| Formula | Space group | System | Method | Result | expt. |
|---|---|---|---|---|---|
| rutile NbO2 | P42/mnm | - | DFT (PBEsol) | density 5.941 g/cm³; mean distance to the nearest neighbour 2.009 Å; lattice constant a 4.922 Å; lattice constant c 2.882 Å; mean distance from the Nb site to its 6 nearest neighbours 2.043 Å | density = 5.9 g/cm³ (rutile type), a = 4.84, c = 2.99 Å (rutile type, powder) |
| Pb2HfZrO6 | P4/mmm | - | r2SCAN meta-GGA | density 9.090 g/cm³; mean distance to the nearest neighbour 2.240 Å; lattice constant a 4.145 Å; lattice constant c 8.293 Å; mean distance from the Zr site to its 6 nearest neighbours 2.077 Å | - |
| Na₃AlSiSe | Ima2 | - | DFT (PBEsol) | density 2.292 g/cm³; mean distance to the nearest neighbour 2.729 Å; lattice constant a 6.113 Å; lattice constant b 13.67 Å; lattice constant c 7.039 Å; mean distance from the Si site to its 2 nearest neighbours 2.454 Å | - |
| ZrMoCl₄ | P2/m | - | rev-vdW-DF2 | density 4.600 g/cm³; mean distance to the nearest neighbour 2.524 Å; lattice constant a 5.543 Å; lattice constant b 3.263 Å; lattice constant c 6.566 Å; β of the conventional cell 90.40 ° | - |
| wurtzite SnC | - | - | DFT (PBE) | density 6.645 g/cm³; mean distance to the nearest neighbour 2.195 Å; lattice constant a 3.585 Å; lattice constant c 5.869 Å; mean distance from the Sn site to its 4 nearest neighbours 2.197 Å | - |
| ScB₃N₄ | Imm2 | - | PBE+D3(BJ) | density 2.663 g/cm³; mean distance to the nearest neighbour 1.522 Å; lattice constant a 2.659 Å; lattice constant b 12.34 Å; lattice constant c 5.068 Å; mean distance from the Sc site to its 3 nearest neighbours 1.838 Å | - |
| AgGaSTe | Fmmm | at 1 GPa | r2SCAN meta-GGA | density 6.273 g/cm³; mean distance to the nearest neighbour 2.724 Å; mean distance from the Ag site to its 4 nearest neighbours 2.683 Å | - |
| NbRuMo₂ | Fm-3m | - | DFT (PBEsol) | density 10.47 g/cm³; mean distance to the nearest neighbour 2.708 Å; lattice constant a 6.255 Å; mean distance from the Ru site to its 8 nearest neighbours 2.708 Å | - |
| LaIr₂ | Fd-3m | +2.4% uniaxial strain along [110] | DFT (PBE) | density 14.88 g/cm³; mean distance to the nearest neighbour 2.876 Å; shortest distance from Ir to its first shell of neighbours 2.727 Å; longest distance from Ir to its first shell of neighbours 2.801 Å; mean transverse strain -0.736 % | - |
| Cs₂LiYCl₆ | P4/mmm | P4/mmm order with 33% unlike pairs | r2SCAN meta-GGA | density 3.119 g/cm³; mean distance to the nearest neighbour 2.781 Å | Cs2LiYCl6 (Fm-3m): density = 3.31 g/cm³ |
| AlVO₄ | P6₃mc | - | DFT (PBE) | density 1.826 g/cm³; mean distance to the nearest neighbour 1.720 Å; lattice constant a 5.675 Å; lattice constant c 9.256 Å; mean distance from the V site to its 4 nearest neighbours 1.711 Å | - |
| WIrAl3 | I4mm | - | DFT (PBE) | density 10.32 g/cm³; mean distance to the nearest neighbour 2.639 Å; lattice constant a 3.154 Å; lattice constant c 14.78 Å; mean distance from the Ir site to its 14 nearest neighbours 2.844 Å | - |
| Li2Hg2Sn2Sb3As | Fmm2 | - | DFT (PBE) | density 6.182 g/cm³; mean distance to the nearest neighbour 2.781 Å; lattice constant a 9.119 Å; lattice constant b 10.47 Å; lattice constant c 12.30 Å; mean distance from the Hg site to its 6 nearest neighbours 2.959 Å | - |
| Mg₂ZrGeO₆ | Pmm2 | - | DFT (PBEsol) | density 4.046 g/cm³; mean distance to the nearest neighbour 1.902 Å; lattice constant a 3.718 Å; lattice constant b 7.259 Å; lattice constant c 4.691 Å; mean distance from the Ge site to its 5 nearest neighbours 1.862 Å | - |
| In₅P₄As | R3m | - | DFT (PBE) | density 4.743 g/cm³; mean distance to the nearest neighbour 2.588 Å; lattice constant a 4.246 Å; lattice constant c 52.01 Å; mean distance from the In site to its 4 nearest neighbours 2.600 Å | - |
| BaCd₂P₂ | P-3m1 | - | DFT (PBE) | density 5.400 g/cm³; mean distance to the nearest neighbour 2.804 Å; lattice constant a 4.451 Å; lattice constant c 7.601 Å; mean distance from the P site to its 4 nearest neighbours 2.712 Å | a = 4.402 Å (powder, Guinier X-ray diffraction) |